Simulation summary

With HSE06@PBE, we obtain for a 2D sheet of GeBiSbTe₄ a computed min. direct gap of 1.000 eV.
Calculations on HfZrTi₂O₈ (space group Cm, No. 8) with HSE06 yield a computed min. direct gap of 5.126 eV.
Calculations on InAu7O4 (space group C2/m) with TPSS yield a computed min. direct gap of 0.672 eV.
With HSE06@PBE, we obtain for KRbFBr (space group Pmmm, No. 47) (pressurized to 2 GPa) a computed min. direct gap of 5.985 eV.
Calculations on a sheet of HfZrSnS6 with HSE06 yield a computed min. direct gap of 2.005 eV.
With HSE06, we obtain for CdZnO₂ (space group P3m1, No. 156) (in the MgZnO₂ lattice) a computed min. direct gap of 0.810 eV.
With PBE0@PBE, we obtain for SnSi₇C₈ (space group Cm, No. 8) a computed min. direct gap of 3.249 eV.
Calculations on YScAlN3 (space group P3m1) with GW (G0W0 from PBE) yield a computed min. direct gap of 2.305 eV.
With vdW-DF, we obtain for ScInAlGaO₆ (space group R3, No. 146) (-0.75% equibiaxial strain in (0001)) a computed min. direct gap of 3.374 eV.
With HSE06@PBE, we obtain for B2 potassium iodide a computed min. direct gap of 4.751 eV. Experiment gives KI (Fm-3m) an optical gap of 5.8 eV (lowest absorption peak).
Calculations on FeAsCl (space group Pmn2₁, No. 31) (pressurized to 7.5 GPa) with r2SCAN0 yield a computed min. direct gap of 2.822 eV.
With HSE03, we obtain for BaSrHf2O6 (space group R3m) a computed min. direct gap of 5.111 eV.
Calculations on BeCd₂S₂Se (space group P3m1, No. 156) with r2SCAN yield a computed min. direct gap of 1.411 eV.
With PBE+D3(BJ), we obtain for NaAgSe (space group P4/nmm) (+0.75% biaxial strain in the (001) plane) (remark: doubtful: the gap is so narrow that the bands may be crossed or inverted) a computed min. direct gap of 0.099 eV.
With PBE0@PBE, we obtain for Zn₂SSe (space group R3m, No. 160) (+2.4% axial strain along [0001] at fixed cross-section) a computed min. direct gap of 3.130 eV.
Calculations on a sheet of GeSb2Se4 (-2% uniaxial strain in its plane, at right angles to a shortest lattice vector) with r2SCAN yield a computed min. direct gap of 0.537 eV.